Compound, Symmetry, Theory, Result, observed
boron(III) fluoride, Cmcm, HSE06+D3, volume 15.2 Å^3/atom, BF3 (P-1): volume 14.54 Å³/atom (diffraction)
MgP8Te, P21/m, "an independent-particle absorption spectrum (r²SCAN+rVV10, shifted to HSE06's gap)", theoretical optical absorption edge minus bandgap 0.01 eV; Δn at 589 nm 0.380; 589 nm refractive index 3.15, -
Nb2ReO3, P4/mmm, DFT (r2SCAN), ρ 9.62 g/cm³; formation energy with respect to competing phases 441 meV per atom; E_coh 6.55 eV atom⁻¹; electronic DOS g(E_F) 0.41 per eV per atom, -
K2Cu3O2Cl, R-3m, r²SCAN+rVV10, net magnetic moment μ 0.00 Bohr magnetons per atom, -